1. BaNaSF (space group #129), +3.6% uniaxial strain along [001]: PBEsol+D3(BJ) cell volume per atom 22 Å³/atom
2. Al₅Ag (space group #123): EAM (force field) cell volume per atom 17 Å³/atom
3. AlMoMn (space group #129): MACE-MPA-0 (machine-learned potential) cell volume per atom 14 Å³/atom
4. Al₄P₂BiSb (space group #115): HISS cell volume per atom 25 Å³/atom
5. GaAgCd₂Te₄ (space group #121): r2SCAN cell volume per atom 33 Å³/atom
6. VNbO5 (space group P4/nmm): r²SCAN+D3(BJ) cell volume per atom 13 Å³/atom
7. La2AlZn (space group Cmmm): PBEsol cell volume per atom 26 Å³/atom
8. Ag₃Pt (space group #221), -1% biaxial strain in the (111) plane: HSE06 cell volume per atom 17 Å³/atom
9. Zn₄HgSe₃Te₂ (space group #160): r²SCAN+rVV10 cell volume per atom 26 Å³/atom
10. Sb₂Se₃ (antimony selenide) (space group #11): LAK cell volume per atom 32 Å³/atom [expt.: Sb2Se3 (Pnma): volume = 26.92 Å³/atom (diffraction)]
11. Ti₂SiGe₃ (space group #156): PET-MAD-S 1.6 (machine-learned potential) (remark: doubtful: it relaxed to a cell whose proportions differ from the given one's by over 8%) cell volume per atom 23 Å³/atom
12. Cd₄SSeTe₂ (space group #121): revPBE0 cell volume per atom 32 Å³/atom
13. ZnMnO₂ (space group #115): LDA cell volume per atom 12 Å³/atom
14. AuSr₂P (space group #225): PBEsol+D3 cell volume per atom 25 Å³/atom
15. NbSr₂O₄ (space group #139), at 5 GPa: PBEsol cell volume per atom 14 Å³/atom
16. In4AlP4As (space group Imm2), +3% biaxial strain in the (010) plane: HSE06 cell volume per atom 26 Å³/atom
17. PdCa₃As₄ (space group #71): HSE06 cell volume per atom 24 Å³/atom
18. NbTaP₂ (space group #25), +1.5% biaxial strain in the (010) plane: HSE12s cell volume per atom 16 Å³/atom
19. SnPtS4 (space group P-3m1), +1.5% uniaxial strain along [1-100]: r²SCAN+D3(BJ) cell volume per atom 21 Å³/atom
20. Bi₂Br₄ICl (space group #8): MACE-MPA-0+D3(BJ) (machine-learned potential) cell volume per atom 37 Å³/atom
21. SnPtRuSc (space group #119): OFR2 cell volume per atom 17 Å³/atom
22. SnZn₂AuSr (space group #107): PET-MAD-S 1.6 (machine-learned potential) cell volume per atom 23 Å³/atom
23. Sc2SnC (space group R-3m): r2SCAN cell volume per atom 18 Å³/atom
24. RbK4AuAs2 (space group R-3m): r2SCAN cell volume per atom 32 Å³/atom
25. Zr₃Mg (space group #139): HSE06 cell volume per atom 22 Å³/atom
26. Sb₃Al₃N₂As₄ (space group #156): MACE-MPA-0 (machine-learned potential) cell volume per atom 24 Å³/atom
27. o-hafnium oxide (space group #29), -4.5% uniaxial strain along [001]: PBEsol cell volume per atom 11 Å³/atom [expt.: unstrained HfO2 (P21/c): volume = 11.53 Å³/atom (diffraction)]
28. Mg2ScPb (space group P4/mmm): PET-OMAD-S (machine-learned potential) cell volume per atom 22 Å³/atom
29. Sr₄SbTe₂Cl (space group #139): TM cell volume per atom 35 Å³/atom
30. ZnFeLa₂O₆ (space group #148): MACE-MPA-0 (machine-learned potential) cell volume per atom 12 Å³/atom
31. delta′-NbN (space group P63/mmc): SCAN cell volume per atom 11 Å³/atom [expt.: volume = 10.55 Å³/atom (diffraction)]
32. KLiSTe₄ (space group #82): MS-B86bl cell volume per atom 39 Å³/atom